Simulation summary

Within LDA, orthorhombic Sn2NiAg5 in Pmm2 (at 3 GPa) is found to have a density of states within about 0.2 eV of the Fermi level of 0.327 states/eV per atom.
rhombohedral TaInK4Cl12 in R-3m was studied in PBEsol, where its density equals 2.857 g/cm³, its mean distance to the nearest neighbour equals 2.591 Å, its lattice constant a equals 7.066 Å, its lattice constant c equals 35.39 Å and its mean distance from the In site to its 6 nearest neighbours equals 2.514 Å.
Within SCAN, orthorhombic Ti2ZrHfSi8 in Amm2 (+2% equibiaxial strain in (001), other strain components zero) is found to have a density of states within about 0.4 eV of the Fermi level of 0.268 states/eV per atom.
Within PBEsol, triclinic SnGeSi2O8 in P1 (under biaxial strain of +2.4% in the (001) plane) is found to have a longest distance from O to its first shell of neighbours of 1.960 Å and a strain normal to the (001) plane of -0.438 %.
Within r²SCAN, rhombohedral LuRbO2 in R-3m is found to have a lowest optical phonon at the zone centre (negative if imaginary) of 72.97 cm⁻¹.
Within PET-OMat-S (machine-learned potential), trigonal AlGaAs2 in P3m1 (under biaxial strain of +3% in the (0001) plane) is found to have an energy relative to the unstrained cell of 18.54 meV/atom and a mean in-plane stress, positive in tension of 3.970 GPa.
trigonal ZrTiS4 in P3m1 (ε = +1.5% along [11-20], all other strain components zero) was studied in PBE+D3(BJ) (remark: without LO-TO splitting), where its highest zone-center phonon equals 359 cm-1.
orthorhombic AlIn2Sb3 in C222 was studied in PBEsol, where its volume equals 32.7 Å³/atom.
Within PBEsol, tetragonal Sn3Sr2BaO9 in P4/mmm is found to have a lattice constant a of 4.084 Å, a lattice constant c of 12.25 Å, a density of 6.604 g/cm³ and a mean distance to the nearest neighbour of 2.205 Å.
LiIrAl2 in Fm-3m was studied in r²SCAN, where its density of states within about 0.2 eV of the Fermi level equals 0.371 states/eV per atom and its mean Fermi velocity equals 8.158 10⁵ m/s.
h-BN in P63/mmc (+2% uniaxial strain along [1-100], other dimensions held) was studied in HSE06@PBE, where its calculated smallest direct gap equals 4.739 eV. Experiment gives BN (hexagonal (h-BN), P63/mmc) a smallest direct gap of 6.45 eV (film, doped, 300 K, photocurrent excitation spectroscopy).
Within PBEsol, orthorhombic ZnCoSiO4 in Imma is found to have a lattice constant a of 5.615 Å, a lattice constant b of 5.760 Å, a lattice constant c of 8.414 Å, a density of 5.282 g/cm³, a mean distance to the nearest neighbour of 1.851 Å and a shortest distance from Co to its first shell of neighbours of 1.933 Å.
Within LDA, orthorhombic Sn8AuAg in C222 is found to have a calculated band gap of 0.00 eV.
Within PBE+U, trigonal Mn2Cs2Ge2O7 in P-31m is found to have a volume of 14.9 Å³/atom.
pyrochlore yttrium digermanate was studied in LDA (VWN) (remark: doubtful: the k-points may have missed a band edge, or a crossing of bands), where its calculated band gap equals 3.26 eV.
Within PBE, Al6P5N in P31m (+2.4% biaxial strain in the (0001) plane, other dimensions held) is found to have an energy relative to the unstrained cell of 14.53 meV/atom and a mean in-plane stress, positive in tension of 4.859 GPa.
tetragonal PbCdS2 in P4/mmm (at 6 GPa) was studied in LDA, where its volume equals 20.8 Å³/atom.
A sheet of NiPO3 (on the lattice of TiPO3) was studied in PBEsol, where its mean distance to the nearest neighbour equals 1.676 Å, its height between the outermost atoms equals 2.655 Å and its mean distance from the Ni site to its 6 nearest neighbours equals 2.130 Å.
Within PET-OMat-S (machine-learned potential), tetragonal Mo2Ti in I4/mmm is found to have a bulk modulus of 189 GPa.
Within HSE06@PBE, an ultrathin sheet of BiSbS3 (uniaxially strained in-plane by +1.5%, normal to a shortest lattice vector, remaining dimensions unchanged) (remark: doubtful) is found to have an ionization potential of 6.37 eV.
cubic barium tin oxide in Pm-3m was studied in MACE-MPA-0 (machine-learned potential), where its volume equals 14.6 Å³/atom. In the lab, BaSnO3 (Pm-3m) shows a volume of 13.87 Å³/atom (diffraction).
molybdic oxide-II in P21/m (ε = +1.6% along [010], all other strain components zero) was studied in rVV10, where its mean distance to the nearest neighbour equals 1.782 Å, its shortest distance from Mo to its first shell of neighbours equals 1.692 Å and its longest distance from Mo to its first shell of neighbours equals 1.978 Å.
trigonal GaInSbBr in P3m1 was studied in PBE (remark: doubtful: it includes the strain energy of another functional's geometry), where its formation energy equals -0.17 eV/atom.
PbSiC2 in P-4m2 (on the lattice of SnSiC2) was studied in MS2, where its calculated band gap equals 1.24 eV.
hexagonal PbPt in P63/mmc was studied in PBE, where its volume equals 23.1 Å³/atom. Experimentally, it has a volume of 21.49 Å³/atom (diffraction).
grattarolaite (Fe3PO7) in R3m (under biaxial strain of -2.25% in the (0001) plane) was studied in PET-OMat-S (machine-learned potential) (remark: not the ground state; without LO-TO splitting), where its highest zone-center phonon equals 1038 cm-1.
Within r²SCAN, B2 TiRh in Pm-3m is found to have a volume of 14.8 Å³/atom. Experimentally, TiRh (P4/mmm) has a volume of 14.60 Å³/atom (diffraction).
Within r²SCAN, BaYCu2O5 in P4/mmm (-1.5% biaxial strain in the (001) plane) is found to have a density of states within about 0.2 eV of the Fermi level of 0.457 states/eV per atom and a mean in-plane stress, positive in tension of -5.527 GPa.
Within PBE+U, orthorhombic Pt3Eu2Si5 in Ibam is found to have a formation energy of -0.84 eV/atom.
Within PBE, rhombohedral AlGa2ScO6 in R3 (ordered R3 structure with 50% unlike-atom pairs) is found to have a formation energy of -2.47 eV/atom.
Within MACE-MPA-0 (machine-learned potential), orthorhombic Pd3Co3Fe2 in Pmmm is found to have a volume of 13.2 Å³/atom.
Within r²SCAN, trigonal HfSi3C4 in P3m1 is found to have a lattice constant a of 3.179 Å, a lattice constant c of 21.29 Å, a density of 5.540 g/cm³ and a mean distance to the nearest neighbour of 1.931 Å.